{"compound": "ordered Cs₀.₅Rb₁.₅O", "space_group": "P-4m2", "method": "AFQMC on cohesion (with the RPA's size correction)", "cohesive energy by AFQMC [eV per atom]": 2.50, "share of the cohesive energy that comes from correlation [%]": 66}
{"compound": "LiCa2In", "space_group": "Fm-3m", "method": "r2SCAN, harmonic", "lowest optical phonon at Γ (negative if imaginary) by r2SCAN [cm⁻¹]": 102, "highest phonon at Γ without the LO shift by r2SCAN [cm⁻¹]": 238, "lowest phonon among the waves that double the cell (negative if imaginary) by r2SCAN [cm⁻¹]": 49, "most imaginary phonon (negative, or 0 if there is none) by r2SCAN [cm⁻¹]": 0, "top of the phonon spectrum by r2SCAN [cm⁻¹]": 266, "mean phonon frequency by r2SCAN [cm⁻¹]": 144}
{"compound": "LiVO2", "space_group": "I41/a", "method": "HSE06", "formation energy [eV per atom]": -2.58}
{"compound": "Na-Mg-Sn compound Na₂MgSn", "space_group": "P6₃/mmc", "method": "PBE", "volume [Å³ per atom]": 28.2, "measured": "volume = 27.85 Å³/atom (293 K, diffraction)"}